Computed values

Calculations on MgVO2 (space group P2/c) with r2SCAN yield an average volume per atom of 9.5 A^3/atom. In the lab, CaV2O6·4H2O (P-1) shows a volume of 10.13 Å³/atom (298 K, diffraction). Calculations on CaV2O6·4H2O (space group P-1) with r2SCAN yield an average volume per atom of 9.9 A^3/atom. Calculations on Cu4Sn2I (space group R-3m) with r2SCAN+rVV10 yield an average volume per atom of 19.7 A^3/atom. Calculations on BaCo2P4 (space group I4/mmm) with r2SCAN yield an average volume per atom of 17.2 A^3/atom. Calculations on TiTc2N4 (space group Pnnm) with r2SCAN yield an average volume per atom of 10.4 A^3/atom. Calculations on Rh2O3 (rhodium(III) oxide) (space group R-3c) with r2SCAN+rVV10 yield an average volume per atom of 10.5 A^3/atom. Calculations on Ga2SbS2 (space group P3) with r2SCAN+D4 yield an average volume per atom of 25.8 A^3/atom. With HSE06, we obtain for MnGeN2 (space group Pna21) an average volume per atom of 11.9 A^3/atom. With HSE06+D3, we obtain for LaBiO4 (space group P2/c) an average volume per atom of 14.3 A^3/atom. In experiments on NbON (P21/c), the volume is 10.65 Å³/atom (diffraction). Calculations on NbON (niobium oxynitride) (space group P4/mmm) with r2SCAN+rVV10 yield an average volume per atom of 11.7 A^3/atom. With r2SCAN, we obtain for TiTa6V12WS38 (space group P-3) an average volume per atom of 19.4 A^3/atom. Calculations on LiNi8Ga3O16 (space group C2) with r2SCAN+U yield an average volume per atom of 9.8 A^3/atom. With r2SCAN+U, we obtain for Mg2Ni2Ta2O9 (space group P-3c1) an average volume per atom of 10.7 A^3/atom. Calculations on Rb2TlBO3 (space group P2_13) with r2SCAN yield an average volume per atom of 20.2 A^3/atom. Calculations on Zr2B3 (space group Cmcm) with r2SCAN yield an average volume per atom of 11.6 A^3/atom. With r2SCAN+rVV10, we obtain for NaTi5O4 (space group P-3m1) an average volume per atom of 11.3 A^3/atom. Calculations on LiSrYMg3N4 (space group C2/m) with r2SCAN yield an average volume per atom of 13.2 A^3/atom. Calculations on VMnP (space group Pnma) with r2SCAN+rVV10 yield an average volume per atom of 11.8 A^3/atom. With r2SCAN, we obtain for MgPtZn2 (space group I4/mmm) an average volume per atom of 14.7 A^3/atom. With r2SCAN, we obtain for SrCa2Al6C6 (space group P-31m) an average volume per atom of 13.4 A^3/atom. With r2SCAN+rVV10, we obtain for Li5Ta24Se49 (space group Cm) an average volume per atom of 21.9 A^3/atom. With r2SCAN+rVV10, we obtain for Sr5Pt2Cu2Sb4Cl2 (space group R-3m) an average volume per atom of 26.6 A^3/atom. With r2SCAN, we obtain for Ni3Al5S (space group R-3m) an average volume per atom of 15.1 A^3/atom. Calculations on PdGa2S4 (space group P2/c) with r2SCAN yield an average volume per atom of 21.0 A^3/atom. With r2SCAN, we obtain for BaHfV2O8 (space group C2/m) an average volume per atom of 16.3 A^3/atom. With r2SCAN, we obtain for CuMg4Zn12Be2AlTe20 (space group P1) an average volume per atom of 28.8 A^3/atom. Calculations on Ag2PbMgS4 (space group I-4) with r2SCAN yield an average volume per atom of 24.6 A^3/atom. With r2SCAN, we obtain for KScSe2 (space group R-3m) an average volume per atom of 26.1 A^3/atom. Calculations on Re2FeNi12Ir8B6 (space group Fm-3m) with r2SCAN yield an average volume per atom of 11.2 A^3/atom. With r2SCAN, we obtain for BaSrLa2Mg2As2O12 (space group P4_2/nnm) an average volume per atom of 11.7 A^3/atom. With rev-vdW-DF2, we obtain for Ca2HfP2Se (space group P-3m1) an average volume per atom of 22.1 A^3/atom. With r2SCAN, we obtain for Rb6Al3H4F11 (space group P-42m) an average volume per atom of 19.9 A^3/atom.